Experiment gives unstrained AgGaO2 (Pna21) a volume of 13.59 Å³/atom (293 K, diffraction). r2SCAN predicts that α-AgGaO<sub>2</sub> (ε_[0001] = +0.8%, uniaxial) has an atomic volume of 12 A^3/atom.
MACE-MPA-0 (machine-learned potential) predicts that TaW4Mo5 (P4/mmm) has an atomic volume of 16 A^3/atom.
MACE-MPA-0 (machine-learned potential) gives BaOsGeO<sub>6</sub> (P-31m) a polycrystalline transverse sound velocity of 1.981 km s⁻¹ and a Debye temperature Θ<sub>D</sub> from the average sound velocity of 265.1 K.
HSE06 predicts that SrPdS<sub>2</sub>O (Cmcm) has a calculated band-gap energy of 0.0 eV.
LDA predicts that W<sub>2</sub>Ru<sub>5</sub>Ni (Amm2) (-1% (001) biaxial strain) has a DOS near E<sub>F</sub> (about ±0.2 eV) of 0.673 states/eV per atom.
In experiments on Ni0.75Pt0.25 (alloy), the saturation moment per atom is 0.44 μB. LDA predicts that PtNi<sub>3</sub> (I4/mmm) has a magnetization M of 0.6 μB/atom.
r2SCAN predicts that PbCdZn2Se4 (P3m1) has an atomic volume of 28 A^3/atom.
HSE12 gives Re<sub>3</sub>Ir (Pm-3m) (+1% (001) biaxial strain) a calculated band-gap energy of 0.0 eV.
PBEsol gives NbFeAs (P-62m) (remark: not the ground state) a DOS near E<sub>F</sub> (about ±0.2 eV) of 0.824 states/eV per atom, a spin polarization near the Fermi level of 16.42 %, a maximum spin magnetic moment on a single atom of 0.453 μB, a magneto-crystalline anisotropy energy per atom (positive values indicate an easy axis) of -0.013 meV atom⁻¹, a magnetocrystalline anisotropy energy density (positive for an easy axis) of -0.156 MJ/m³ and a M<sub>orb</sub> for the most magnetic atomic species of 0.019 μB.
HSE06 gives Ni<sub>2</sub>AgSn (Amm2) a calculated band-gap energy of 0.0 eV.
PBEsol predicts that NdSBr (P4/nmm) has an elastic modulus C<sub>44</sub> of 23.74 GPa, a maximum spin magnetic moment on a single atom of 2.934 μB, a Hill-averaged Poisson ratio of 0.305, a polycrystalline longitudinal sound velocity of 4.090 km s⁻¹, a polycrystalline transverse sound velocity of 2.164 km s⁻¹ and a Debye temperature Θ<sub>D</sub> from the average sound velocity of 251.0 K.
r²SCAN+rVV10 predicts that Ge<sub>4</sub>SeTe<sub>3</sub> (Pm) has an enthalpy of formation of -0.1 eV per atom.
M06-SX gives ZrFe<sub>2</sub>Ge (Fm-3m) an atomic volume of 13 A^3/atom.
MACE-MPA-0 (machine-learned potential) predicts that NiAlSn (F-43m) has a polycrystalline longitudinal sound velocity of 5.022 km s⁻¹, a polycrystalline transverse sound velocity of 2.742 km s⁻¹ and a Debye temperature Θ<sub>D</sub> from the average sound velocity of 350.5 K.
PBEsol gives Zn2Hg2STe3 (P3m1) (remark: without LO-TO splitting) a highest-frequency Γ mode without LO–TO splitting of 293 cm⁻¹.
PET-OMat-S (machine-learned potential) predicts that Sc<sub>2</sub>CrCo<sub>9</sub> (P4/mmm) has an enthalpy of formation of 0.0 eV per atom.
HSEsol predicts that HfTiPtS<sub>6</sub> (P3m1) has a calculated band-gap energy of 0.9 eV.
HSE06 gives tetrabasic lead sulfate (Pb<sub>5</sub>SO<sub>8</sub>) (-2% (001) biaxial strain) a calculated E<sub>g</sub>^dir of 3.359 eV.
PBEsol gives InV<sub>4</sub>Cu<sub>3</sub>O<sub>12</sub> (Im-3) an enthalpy of formation of -1.8 eV per atom.
r²SCAN+SOC gives PtAs (P6<sub>3</sub>/mmc) an atomic volume of 18 A^3/atom.
r2SCAN predicts that orthorhombic NiGe (Pnma) (+2% (001) biaxial strain) has a DOS near E<sub>F</sub> (about ±0.2 eV) of 0.265 states/eV per atom and an average in-plane normal stress (+ tensile, − compressive) of 4.756 GPa.
PBEsol gives ScAgHfS<sub>4</sub> (Imma) (in the unit cell of ScAgHfSe<sub>4</sub>) a calculated E<sub>g</sub>^dir of 0.838 eV.
OFR2 gives Y<sub>4</sub>PdGa<sub>3</sub> (Imm2) a DOS near E<sub>F</sub> (about ±0.2 eV) of 0.712 states/eV per atom.
r2SCAN gives NiGeO<sub>3</sub> (R32) (R32 configuration, 75% heteroatomic pairs) a magnetization M of 0.4 μB/atom.
SOGGA11 predicts that Ti8Ru (I4/mmm) (at 12 GPa) has an atomic volume of 16 A^3/atom.
SevenNet-0 (machine-learned potential) gives ErPtO<sub>2</sub> (R-3m) (remark: without LO-TO splitting) a highest-frequency Γ mode without LO–TO splitting of 653 cm⁻¹.
HSE06 predicts that Ca<sub>3</sub>HfSnO<sub>7</sub> (I4mm) has a calculated E<sub>g</sub>^dir of 5.199 eV.
MACE-MPA-0+D3(BJ) (machine-learned potential) predicts that C<sub>3</sub>H<sub>7</sub>NO<sub>2</sub>Te (P2<sub>1</sub>2<sub>1</sub>2<sub>1</sub>) (remark: doubtful: it relaxed to a cell whose proportions differ from the given one's by over 8%) has an enthalpy of formation of -0.5 eV per atom.
In experiments on Nb2O5 (α), the electron mass is 4 m_e (oxygen-deficient, n-type, Seebeck effect). r2SCAN gives R-Nb<sub>2</sub>O<sub>5</sub> (-1% (010) biaxial strain) a m<sub>e</sub>* of 0.62 mₑ.
MVS gives LiNbIrTl (F-43m) a reciprocal of the direction-averaged inverse hole effective mass of 0.277 mₑ.
PBEsol gives ErCoC (P4<sub>2</sub>/mmc) (ε_[100] = +0.8%, uniaxial) a spin polarization near the Fermi level of -76.20 %, a maximum spin magnetic moment on a single atom of 2.671 μB and a uniaxial stress (+ tensile, − compressive) of 2.651 GPa.
PBEsol gives Ca<sub>4</sub>N<sub>2</sub>BrI (R-3m) a m<sub>e</sub>* of 0.54 mₑ.